Computed values

1. Ta₃V₃RhNi (#146): DFT (r2SCAN) polycrystalline shear wave velocity 2.915 km/s, Θ_D (elastic) 394.8 K
2. (010)-oriented CaBi₂O₄ surface (#43), 6.0 Å film: HISS+SOC IP 6.36 eV
3. (010)-oriented CuHgSI surface (#33), 12.5 Å film: GAM (remark: doubtful: it includes the strain energy of another functional's geometry) surface energy γ 0.16 J/m2
4. Ga₂SeTe₂ (#8): hybrid DFT (HSE06) calculated largest energy gap near the Fermi level 1.954 eV, calculated energy gap between occupied and unoccupied states 1.954 eV [experimental value: Ga2SeTe2 (defect zincblende with ordered vacancy planes, F-43m): band gap 1.22 eV (optical transmission and reflectance)]
5. SrCaTe₄ (#125), Lu-for-Sr substitution, 25% Lu: DFT (r2SCAN) unit cell dimension a 6.944 angstrom, c-axis lattice parameter 8.127 angstrom, avg. dopant–NN distance (8 neighbors) 3.181 angstrom, relative change in volume per atom -2.314 %
6. (010)-oriented lead(II) oxide surface (#19), 8.2 Å film: GAM IP 4.30 eV
7. Nb₅Cr₄Fe (#123): PET-OMat-S (machine-learned potential) bulk modulus B_0 192 GPa
8. YRhAl₅ (#123), neutral He in an interstitial position, 56-atom cell, from the pure elements: hybrid DFT (HSE06) (remark: doubtful: it includes the strain energy of another functional's geometry) defect formation enthalpy ΔH_f 1.34 eV
9. MgZn₂Te₃ (#119), neutral F in an interstitial position, 30-atom cell, from the pure elements: DFT (LDA) (remark: doubtful: it includes the strain energy of another functional's geometry) defect formation enthalpy ΔH_f -3.14 eV
10. (101)-oriented SrBe₂N₂ surface (#140), 8.9 Å film: r²SCAN+rVV10 E_vac − E_CBM 1.84 eV
11. Zr₂NbSi₂ (#127), W-for-Nb substitution, 1 in 6: DFT (r2SCAN) unit cell dimension a 6.850 angstrom, c-axis lattice parameter 3.756 angstrom, avg. dopant–NN distance (4 neighbors) 2.689 angstrom, relative change in volume per atom -0.705 %
12. Ge3Si5C6 (Cm), neutral Si vacancy (site 4 of 5), 42-atom cell: GFN1-xTB (tight binding) N(E) within ~0.4 eV of E_F 0.043 states/eV per atom
13. LaPtAl (#62): DFT (r2SCAN) (remark: doubtful: it includes the strain energy of another functional's geometry) heat of formation -1.14 eV/atom
14. InCuGa2O4 (P-6m2), (11-20) surface, 7.5 Å film: DFT (PBEsol) surface energy γ 1.17 J/m2
15. Pd₆InSb (#187), neutral N in an interstitial position, 24-atom cell, from the pure elements: BLYP (remark: doubtful: it includes the strain energy of another functional's geometry) defect formation enthalpy ΔH_f 3.55 eV
16. ilmenite-type zinc metastannate: hybrid DFT (HSE06) unit cell dimension a 5.293 angstrom, c-axis lattice parameter 14.12 angstrom [experimental value: a = 5.284, c = 14.091 Å (powder, X-ray diffraction)]